Within TPSS, PtB2SiO6 in R-3 (remark: doubtful: it includes the strain energy of another functional's geometry) is found to have a formation enthalpy of -1.77 eV atom⁻¹.
CdZrN2 in I41/amd was studied in BEEF-vdW, where its formation enthalpy equals -0.62 eV atom⁻¹.
Within rev-vdW-DF2, Hf5S2Se4Te4 in P3m1 is found to have a formation enthalpy of -1.20 eV atom⁻¹.
Within GGA-PBEsol, Ba3CaGe2O8 in P-3m1 is found to have a formation enthalpy of -2.55 eV atom⁻¹.
V3C in Cmcm was studied in GGA-PBEsol, where its formation enthalpy equals -0.38 eV atom⁻¹.
Within MS0, LiNbRhAl in F-43m is found to have a formation enthalpy of -0.63 eV atom⁻¹.
CoNi3Cu4 in P-4m2 was studied in GGA-PBEsol, where its formation enthalpy equals 0.08 eV atom⁻¹.
VSi2 in Fm-3m was studied in RPA@PBEsol (remark: doubtful: it includes the strain energy of another functional's geometry), where its formation enthalpy equals 0.31 eV atom⁻¹. In experiments on VSi2 (P6222), the formation enthalpy is -0.434 eV/atom (298 K).
Within r²SCAN, Mn4Co3Ni in Amm2 (remark: doubtful: a missing or small moment may come from starting with too little spin, or none) is found to have a formation enthalpy of 0.39 eV atom⁻¹.
Within GGA-PBEsol, LaZn2GeSb in P4/nmm is found to have a formation enthalpy of -0.40 eV atom⁻¹.
Within MACE-MPA-0 (machine-learned potential), CsCl-type MnRh is found to have a formation enthalpy of -0.23 eV atom⁻¹.
Within N12, C8H7SbTe2 in P21 (remark: doubtful: it includes the strain energy of another functional's geometry) is found to have a formation enthalpy of 0.24 eV atom⁻¹.
Within DFT-LDA, Hg3SnSe2Br6 in C2/m (remark: doubtful: it includes the strain energy of another functional's geometry) is found to have a formation enthalpy of -0.69 eV atom⁻¹.
HfTiMn3Ge4 in Fmm2 was studied in GGA-PBEsol, where its formation enthalpy equals -0.40 eV atom⁻¹.
Ag12CuIn3 in P4/mmm was studied in r²SCAN, where its formation enthalpy equals -0.01 eV atom⁻¹.
Within r²SCAN, BaScGa2O6 in R-3 is found to have a formation enthalpy of -2.49 eV atom⁻¹.
In4Ga2P5As in P3m1 was studied in r²SCAN, where its formation enthalpy equals -0.37 eV atom⁻¹.
Ba2Ag4Sn3As in P-4m2 was studied in GGA-PBEsol, where its formation enthalpy equals -0.42 eV atom⁻¹.
Pt2PdTeSe5 in Cm was studied in GGA-PBEsol, where its formation enthalpy equals -0.38 eV atom⁻¹.
Ba4BiTe2Br in I4/mmm was studied in GGA-PBEsol, where its formation enthalpy equals -1.66 eV atom⁻¹.
Sc4CSeS2 in Cmme was studied in r2SCAN+D3(BJ)-ATM, where its formation enthalpy equals -1.78 eV atom⁻¹.
Within r²SCAN, La2Au3Sn6 in I4mm is found to have a formation enthalpy of -0.54 eV atom⁻¹.
SiSe2 in C2221 was studied in MACE-MPA-0 (machine-learned potential) (remark: doubtful: it includes the strain energy of another functional's geometry), where its formation enthalpy equals -0.30 eV atom⁻¹. In experiments on SiSe2 (Ibam), the formation enthalpy is -180 kJ/mol (298 K, thermochemical tables).
Within r²SCAN, BaCuSn2 in Cmcm is found to have a formation enthalpy of -0.50 eV atom⁻¹.